Computed values

formula & symmetry & system & experimental value & method & remark & result \\
\hline
RbEuO2 & R-3m & - & - & HSE06 & - & largest local spin magnetic moment μ_spin 5.987 μB \\
Ca6NiAs2 & P-62m & neutral calcium-site vacancy (V_Ca) (11-fold site), 27-atom cell & - & r²SCAN & - & largest local spin magnetic moment μ_spin 0.230 μB \\
Sr2CaWN4 & Pmn21 & neutral antisite calcium on the tungsten sublattice (Ca_W), 32-atom cell & - & PBEsol & doubtful: two programs disagree under PBEsol & largest local spin magnetic moment μ_spin 0.891 μB \\
Sr2GeO4 & P21/c & bismuth on the strontium site (Bi_Sr) (8-fold site), 1 in 8 & - & PBEsol+D3(BJ) & doubtful: differences from other cells or methods may come from unequal k-meshes, smearings or other settings & largest local spin magnetic moment μ_spin 0.523 μB \\
BaYb2NiO5 & Immm & (100) surface, 3.7 Å film & - & optPBE-vdW & 4f moments left out & largest local spin magnetic moment μ_spin 1.460 μB \\
Fr2CrSe2 & Ibam & - & - & HSE06 & - & largest local spin magnetic moment μ_spin 3.623 μB \\
Hf2ZrVSe8 & P2/m & - & - & HSE06+D3(BJ) & - & largest local spin magnetic moment μ_spin 1.741 μB \\
CaPS3 & - & carbon on the phosphorus site (C_P) in a sheet, 1 in 6 & - & PBEsol & doubtful: the cell's symmetry or starting geometry may have kept it from a lower structure & largest local spin magnetic moment μ_spin 0.155 μB \\
Li2SrSe2 & P-3m1 & neutral Sr interstitial, 30-atom cell & - & WC & - & largest local spin magnetic moment μ_spin 0.000 μB \\
(001) TlNiO3 surface & Pnma & 10.4 Å film & - & HISS & - & largest local spin magnetic moment μ_spin 1.078 μB \\
NaCaCrH6 & F-43m & - & - & LDA & - & largest local spin magnetic moment μ_spin 3.138 μB \\
CsCr5S8 & C2/m & - & - & r2SCAN+rVV10 & not the ground state & largest local spin magnetic moment μ_spin 2.912 μB \\
MnPd2O6 & P-31m & atomically thin sheet, 1 layer & - & LDA & - & largest local spin magnetic moment μ_spin 2.661 μB \\
(001) FeSbTe surface & P21/c & 17.6 Å film & - & PBEsol & - & largest local spin magnetic moment μ_spin 1.320 μB \\
(010) FeAs4 surface & C2/m & 11.2 Å film & - & HSE12s & - & largest local spin magnetic moment μ_spin 3.299 μB \\
rhombohedral NdOF & R-3m & - & - & PBEsol+SOC & - & largest local spin magnetic moment μ_spin 2.791 μB; largest orbital moment magnitude on any atom 2.175 μB \\
MgMnO2 & P21/m & - & - & PBEsol & - & largest local spin magnetic moment μ_spin 4.309 μB \\
Zr6MnSn2 & P-62m & neutral antisite manganese on the tin sublattice (Mn_Sn), 27-atom cell & - & r²SCAN & - & largest local spin magnetic moment μ_spin 4.122 μB \\
Zr6S3Se8Cl & - & sheet, middle pair & - & mTASK & - & largest local spin magnetic moment μ_spin 0.008 μB \\
VTe2 & R3m & sheet, 4 layers & - & r2SCAN+rVV10 & - & largest local spin magnetic moment μ_spin 1.239 μB \\
SrMoF6 & P312 & - & - & r2SCAN-L & - & largest local spin magnetic moment μ_spin 1.706 μB \\
SrRhF6 & R-3m & - & - & r²SCAN & - & largest local spin magnetic moment μ_spin 0.596 μB \\
BaSrNiMoO6 & F-43m & - & - & HSE06 & - & largest local spin magnetic moment μ_spin 1.725 μB \\
RbMnVCl6 & P312 & (11-20) surface, 9.5 Å film & - & PBEsol & - & largest local spin magnetic moment μ_spin 4.430 μB \\
KFeO2 & I-42d & - & KFeO2 (Pbca): ordered moment 3.91 μB (for Fe) & vdW-DF-cx & - & largest local spin magnetic moment μ_spin 3.535 μB \\
BaCaRu2O8 & R-3 & - & - & r²SCAN & - & largest local spin magnetic moment μ_spin 0.920 μB \\
BaMnS2O8 & R-3 & - & - & r2SCAN+rVV10 & - & largest local spin magnetic moment μ_spin 4.463 μB \\
NpBr3 & P63/m & - & - & HISS & - & largest local spin magnetic moment μ_spin 3.827 μB \\
CrAsTe & P213 & - & - & r²SCAN & - & largest local spin magnetic moment μ_spin 3.129 μB \\
CdIn2O4 & I41/amd & tungsten on the cadmium site (W_Cd), 1 in 4 & - & GAM & doubtful: differences from other cells or methods may come from unequal k-meshes, smearings or other settings & largest local spin magnetic moment μ_spin 0.000 μB \\
GdOCl & P4/nmm & - & - & HSE03 & - & largest local spin magnetic moment μ_spin 6.930 μB \\
VOF & P41212 & - & - & HSE12 & - & largest local spin magnetic moment μ_spin 1.647 μB \\